Computed values

Cd3ZnSe4 (P-43m), on the lattice of Cd3ZnS4 | HSE06 hybrid DFT | calculated band gap 2.13 eV
rhombohedral In₂O₃, +4.5% shear strain between [1-100] and [11-20] | DD-RSH-CAM | calculated band gap 3.51 eV; vs lab value: unstrained In2O3 (corundum (α), R-3c): optical gap = 3.7 eV
HgSnBi2 (Fm-3m) | rev-vdW-DF2 (remark: doubtful: it includes the strain energy of another functional's geometry) | energy of formation 0.10 eV/atom
CaBSbO5 (P3121) | r2SCAN meta-GGA | energy of formation -2.26 eV/atom
Al1 Ir2 Sn1 Zr2 (P6̄m2, no. 187), on the lattice of Zr2Ir2GaAl | r2SCAN meta-GGA | mean distance to the nearest neighbour 2.666 Å | mean distance from the Sn site to its 11 nearest neighbours 2.879 Å
NaBaTeF (P4/nmm) | AM05 (remark: doubtful: it includes the strain energy of another functional's geometry) | energy of formation -2.20 eV/atom
Sb2S3 (P21/m) | HSE06+D3 | calculated band gap 1.46 eV; vs lab value: Sb2S3 (orthorhombic, Pnma): band gap = 1.7 eV (300 K)
RaPtCl6 (R-3m) | r2SCAN meta-GGA | energy of formation -1.47 eV/atom
Pd1 Pt5 V4 (P4/mmm, no. 123) | HSE06 hybrid DFT | calculated band gap 0.00 eV
D019 Fe₃Ge, +2.4% uniaxial strain along [0001] | r²SCAN+SOC | net moment 1.83 μB/atom; vs lab value: unstrained Fe3Ge (ε (hexagonal), P63/mmc): saturation moment per atom = 1.65 μB
Pb3 Se5 Sn3 Te1 (C2/m, no. 12) | r2SCAN meta-GGA | energy of formation -0.50 eV/atom
C3 Cr1 Ta1 W2 (R3m, no. 160), at 12 GPa | DFT (PBEsol) | volume 10.4 Å³/atom
Ga2 Mg1 Mn1 Ru4 (Immm, no. 71) | DFT (PBEsol) | volume 13.5 Å³/atom
β-MoGe₂ | PET-OMAD-S (machine-learned potential) | elastic constant C44 126.3 GPa | Poisson's ratio (Hill average) 0.201 | longitudinal speed of sound in a polycrystal 6.116 km/s | transverse speed of sound in a polycrystal 3.740 km/s | elastic Debye temperature 500.7 K
Cr1 H6 Li1 Tl2 (P3̄m1, no. 164) | MACE-MPA-0 (machine-learned potential) | lowest optical phonon at the zone centre (negative if imaginary) -176.1 cm⁻¹
Cl1 Cs2 F5 In1 Na1 (I4mm, no. 107) | r2SCAN meta-GGA | calculated smallest direct gap 5.053 eV
Mg3 Pb3 S1 Se5 (P3m1, no. 156) | M06-SX | calculated band gap 1.05 eV
Cu1 H6 Ni1 (R3̄, no. 148) | PBEsol+DMFT | largest lasting moment of a d shell in the paramagnet 0.034 μB | largest instantaneous moment of a d shell 0.896 μB | mass enhancement of the quasiparticles 1.027
Ag3 F7 Zn2 (I4/mmm, no. 139), at 8 GPa | DFT (PBEsol) | mean electron mass 0.39 m_e
UBi2O6 (P-3m1), +3% biaxial strain in the (0001) plane | HISS | calculated band gap 3.34 eV
La2 S2 Te1 (R3m, no. 160) | r²SCAN+D3(BJ) | energy of formation -2.16 eV/atom
Al1 Bi2 I1 S4 (C2/m, no. 12), -2% biaxial strain in the (001) plane | DFT (PBEsol) | volume 24.9 Å³/atom
O6 Si2 Sn1 (C222, no. 21), -1.2% biaxial strain in the (001) plane | rigid-ion Morse (force field) | energy relative to the unstrained cell 1.463 meV/atom | mean in-plane stress, positive in tension -1.146 GPa
As5 O14 Sb3 (P1̄, no. 2) | SevenNet-l3i5+D3(BJ) (machine-learned potential) (remark: without LO-TO splitting) | top optical phonon 741 cm-1
Ca2InGaN2 (P4mm) | SCAN | density of states within about 0.2 eV of the Fermi level 0.133 states/eV per atom
Co1 Pt2 (I4/mmm, no. 139), +1% biaxial strain in the (001) plane | r2SCAN meta-GGA | density of states within about 0.2 eV of the Fermi level 0.702 states/eV per atom | mean Fermi velocity 5.205 10⁵ m/s | spin polarisation near the Fermi level -52.23 % | largest spin moment on one atom 2.202 μB
Cl1 Ge1 H3 (Cmc2₁, no. 36), -2% biaxial strain in the (001) plane | HLE17 | mean electron mass 0.75 m_e
Ga1 Hf3 Mn1 Sb2 Zr2 (Amm2, no. 38), no spin | vdW-DF | density of states within about 0.4 eV of the Fermi level 0.948 states/eV per atom
Ge1 Se2 Sn1 (R3̄m, no. 166) | mBEEF | volume 24.5 Å³/atom
Mg2 Se1 Te5 Zn4 (P3m1, no. 156) | DFT (PBEsol) | density 4.980 g/cm³ | mean distance to the nearest neighbour 2.613 Å | lattice constant a 4.303 Å | mean distance from the Mg site to its 4 nearest neighbours 2.737 Å
Sn2CoNi9 (P4/mmm) | DFT (PBEsol) | density of states within about 0.4 eV of the Fermi level 1.015 states/eV per atom | spin polarisation near the Fermi level -44.96 % | largest spin moment on one atom 1.876 μB
In2 Ni1 Yb1 (Cmcm, no. 63), -3% uniaxial strain along [010] | DFT (PBEsol) | volume 19.9 Å³/atom; vs lab value: unstrained In2 Ni1 Yb1 (Cmcm): volume = 21.08 Å³/atom (diffraction)